* tetragonal TaBaO3 in P4/mmm: HISS+SOC N(E) within ~0.4 eV of E_F 0.197 states/eV per atom
* tetragonal Bi2O2Se in I4/mmm, +1% uniaxial strain along [001]: WC computed lowest direct bandgap 1.435 eV
* pyrite-type SiO2: BKS (force field) cell volume per atom 7.1 Å³ per atom; vs experiment: SiO2 (P3121): volume 12.58 Å³/atom (diffraction)
* monoclinic Ga4PN2Sb in Pm: r2SCAN+SOC N(E) within ~0.2 eV of E_F 0.122 states/eV per atom
* CuSi in Immm, at 7.5 GPa: DFT (r2SCAN) lowest zone-center optical phonon frequency (negative if imaginary) 102.6 1/cm
* trigonal ordered Na0.5Li0.5BeP in P-3m1: MACE-MPA-0 (machine-learned potential) ΔE_f -0.51 eV/atom
* BaMgAu2Ga in I-4m2: AM05 cell volume per atom 23.4 Å³ per atom
* cubic CuRhZrSc in F-43m, at 6 GPa: hybrid DFT (HSE06) (remark: without LO-TO splitting) ω_max(Γ) 248 1/cm
* NaLiSn2Cl6 in R3: WC computed lowest direct bandgap 3.239 eV
* rhombohedral BaLi2Na2P2 in R-3m: DFT (r2SCAN) (remark: doubtful) directional harmonic mean hole mass ⟨1/m_h*⟩⁻¹ 0.550 m0
* rhombohedral Ba2NF in R-3m, +2.4% biaxial strain in the (0001) plane, other dimensions held: DFT (r2SCAN) elastic strain energy 10.15 meV/atom, average of the two in-plane principal stresses (tension taken as positive) 2.821 GPa
* Ni2GeO4 in Fd-3m, -1% biaxial strain in the (001) plane: DFT (r2SCAN) (remark: without LO-TO splitting) ω_max(Γ) 750 1/cm
* tetragonal Ru3Ti2Hf in P4/mmm: OFR2 ΔE_f -0.77 eV/atom
* rhombohedral AuYSTe in R-3m: r2SCAN+D3(BJ) lowest zone-center optical phonon frequency (negative if imaginary) 25.58 1/cm
* tetragonal OsLaSi3 in I4mm: MACE-MPA-0 (machine-learned potential) cell volume per atom 18.5 Å³ per atom
* monoclinic Al2NiCo in Cm: MACE-MPA-0 (machine-learned potential) G_Hill 78.21 GPa, E_Hill 201.1 GPa, polycrystalline Poisson's ratio ν (Hill average) 0.286, longitudinal sound speed in the polycrystalline material 6.642 km/s, aggregate shear-wave velocity V_S 3.637 km/s, Debye temperature Θ_D from the average sound velocity 526.7 K
* hexagonal MnB2 in P6_3/mmc, on the lattice of WB2: DFT (PBEsol) computed electronic band gap 0.00 eV; vs experiment: unstrained MnB2 (P6/mmm): band gap 0 eV (a metal, no gap)
* tetragonal MoKCs2BrF5 in I4mm, +1.5% biaxial strain in the (001) plane: GAM cell volume per atom 25.4 Å³ per atom
* orthorhombic Ga2In3Sb3Te3 in Pmm2: DFT (PBEsol) cell volume per atom 33.3 Å³ per atom
* tetragonal GaZr2Sb3 in P-4m2: DFT (r2SCAN) ΔE_f -0.66 eV/atom
* monoclinic TlMoOCl4 in C2, +0.75% biaxial strain in the (100) plane: hybrid DFT (HSE06) maximum spin magnetic moment on a single atom 0.862 Bohr magnetons
* tetragonal ordered Mg0.5Zn0.5S0.5Se0.5 in P4/mmm: PET-MAD-S 1.6 (machine-learned potential) lowest zone-center optical phonon frequency (negative if imaginary) -100.7 1/cm
* stannite-type HgCu2GeS4, +3.38% shear strain between [001] and [110]: AM05 (remark: without LO-TO splitting) ω_max(Γ) 369 1/cm
* rhombohedral HfLa2MgO6 in R-3: r2SCAN+D3(BJ) directional harmonic mean hole mass ⟨1/m_h*⟩⁻¹ 1.095 m0
* MnP-type NiSi in Pnma: DFT (PBEsol) ΔE_f -0.59 eV/atom; vs experiment: formation enthalpy -89.9 kJ/mol, or -0.466 eV/atom (298 K)
* rhombohedral ordered SnS0.4Se0.4Te0.2 in R3m: DFT (r2SCAN) volumetric mass density 5.656 g/cc, mean nearest-neighbour (NN) spacing 2.870 Å, lattice constant a 4.231 Å, unit-cell parameter c 53.59 Å, mean Sn-site bond distance (CN = 6) 3.037 Å
* PbTa2O6 in P4/mmm: DFT-LDA incompressibility 228 GPa
* hexagonal OsZrSi in P-62m: hybrid DFT (HSE06) cell volume per atom 15.8 Å³ per atom
* rhombohedral ordered FeAl0.5Ga1.5O4 in R-3m: DFT (r2SCAN) (remark: not the ground state) maximum spin magnetic moment on a single atom 3.405 Bohr magnetons
* In4BSb5 in R3m: DFT-LDA (remark: doubtful: it includes the strain energy of another functional's geometry) ΔE_f 0.17 eV/atom
* TaOsRh2 in P4/mmm: hybrid DFT (HSE06) computed electronic band gap 0.00 eV
* In2NP in Pmm2: MACE-MPA-0 (machine-learned potential) cell volume per atom 20.7 Å³ per atom